{"formula": "Y4HfZr3O14", "sg": "R-3m", "case": "+3% biaxial strain in the (0001) plane, other dimensions held", "xc": "DFT-r2SCAN", "remark": "doubtful", "strain energy per atom [meV per atom]": 27.34}
{"formula": "Ti3NbN", "sg": "Pm-3m", "xc": "DFT-r2SCAN", "VRH Poisson's ratio": 0.293, "longitudinal wave speed cL in a polycrystal [km/s]": 7.193, "transverse acoustic velocity vT in polycrystalline form [km/s]": 3.892, "Debye temperature ΘD from the average sound velocity [K]": 529.9}
{"formula": "tetragonal TiHfIn", "sg": "P4/nmm", "xc": "DFT-r2SCAN", "V/N [Å³ per atom]": 21.3}
{"formula": "rhombohedral RbCl3", "sg": "R-3m", "case": "cell parameters taken from KCl3", "xc": "DD-r²SCANH", "theoretical band-gap energy [eV]": 5.97}
{"formula": "rhombohedral ordered Ga0.2Al0.8P0.4As0.6", "sg": "R3m", "xc": "DFT-HSE06", "remark": "doubtful: it includes the strain energy of another functional's geometry", "E_form [eV per atom]": -0.63}
{"formula": "trigonal Ba2PbTe3", "sg": "P-3m1", "case": "under biaxial strain of +2% in the (0001) plane, other dimensions fixed", "xc": "TPSS", "effective mass of electrons [m_0]": 0.27}
{"formula": "orthorhombic LaAuZn2Si", "sg": "Imm2", "case": "uniaxial strain ∥ [100]: +2.4%, transverse dimensions constant", "xc": "DFT-r2SCAN", "mean distance to the closest neighbouring atom [Å]": 2.660, "minimum distance from Au to its nearest neighbors [Å]": 2.537, "maximum first-shell bond length around gold [Å]": 2.639}
{"formula": "cubic Ar", "sg": "Fm-3m", "case": "under 4 GPa pressure", "lab value": "Ar (solid, Fm-3m) at ambient pressure: exciton binding energy = 2.1 eV (Frenkel exciton, gap minus lowest exciton energy), refractive index = 1.29 (20 K)", "xc": "G0W0+BSE", "exciton binding energy (lowest direct state) [eV]": 1.555, "lowest dipole-allowed exciton energy [eV]": 12.24, "n_BSE(589 nm)": 1.465}
{"formula": "Si-III", "lab value": "volume = 18.26 Å³/atom (diffraction)", "xc": "r²SCAN+rVV10", "V/N [Å³ per atom]": 18.2}
{"formula": "monoclinic PtAu5", "sg": "C2/m", "xc": "DFT-r2SCAN", "V/N [Å³ per atom]": 17.1}
{"formula": "C2H5F6N2As", "sg": "P21/c", "xc": "HSE06+D3", "effective mass of electrons [m_0]": 1.13}
{"formula": "orthorhombic Ba2BiTaO6", "sg": "Pmm2", "xc": "DFT-r2SCAN", "E_form [eV per atom]": -2.69}
{"formula": "Ba3BiAs4", "sg": "Immm", "case": "+2.25% uniaxial strain along [001], other dimensions held", "xc": "rVV10", "strain energy per atom [meV per atom]": 3.284, "tension-positive uniaxial stress [GPa]": 1.337}
{"formula": "orthorhombic MnBAsO", "sg": "Pmc21", "case": "under 12 GPa pressure", "xc": "PBEsol+U", "net spin moment [μB per atom]": 0.00}
{"formula": "CrP2Se6", "sg": "R3", "case": "-3% biaxial strain in the (0001) plane", "xc": "rev-vdW-DF2", "density of states within about 0.2 eV of the Fermi energy [states/eV per atom]": 0.498, "near-EF spin polarization [%]": 68.80, "largest local magnetic moment (spin contribution) [μB]": 2.533, "strain energy per atom [meV per atom]": 11.60, "mean biaxial stress (tension positive) [GPa]": -2.631}
{"formula": "trigonal In6N5As", "sg": "P31m", "case": "under uniaxial strain of -2.4% in the [11-20] direction", "xc": "GFN1-xTB (tight binding)", "V/N [Å³ per atom]": 18.3}
{"formula": "monoclinic C13H11Br2N2Sb", "sg": "Cm", "case": "under 4 GPa pressure", "lab value": "C13H11Br2N2Sb (Cm) at ambient pressure: volume = 12.23 Å³/atom (120 K, diffraction)", "xc": "DFT-HSE06", "V/N [Å³ per atom]": 10.5}
{"formula": "Hf2Ti4NiSb", "sg": "Pm", "case": "+0.8% biaxial strain in the (100) plane", "xc": "DFT-HSE06", "theoretical band-gap energy [eV]": 0.00}
{"formula": "In6AlAs6P", "sg": "R3m", "case": "-3% biaxial strain in the (0001) plane, other dimensions held", "xc": "DFT-HSE06", "theoretical minimum direct energy gap [eV]": 0.979, "strain energy per atom [meV per atom]": 25.78, "mean biaxial stress (tension positive) [GPa]": -5.361}
{"formula": "orthorhombic HfV4Mo", "sg": "Cmmm", "xc": "r²SCAN+rVV10", "V/N [Å³ per atom]": 14.9}
{"formula": "trigonal MgY2S3", "sg": "P-3m1", "xc": "DFT-PBEsol", "E_form [eV per atom]": -1.91}
{"formula": "cubic TaCu", "sg": "Pm-3m", "xc": "DFT (LDA)", "remark": "doubtful", "mean Fermi speed [10⁵ m/s]": 3.805}
{"formula": "monoclinic AgInS2O8", "sg": "C2/m", "xc": "mTASK", "theoretical minimum direct energy gap [eV]": 4.082}
{"formula": "PtAg3", "sg": "Pm-3m", "xc": "DFT-PBEsol", "mean Fermi speed [10⁵ m/s]": 8.202, "Voigt–Reuss–Hill shear modulus [GPa]": 43.48, "VRH-averaged elastic modulus E [GPa]": 119.2, "elastic stiffness constant C11 [GPa]": 184.7, "elastic stiffness constant C12 [GPa]": 137.8, "elastic stiffness constant C44 [GPa]": 65.64}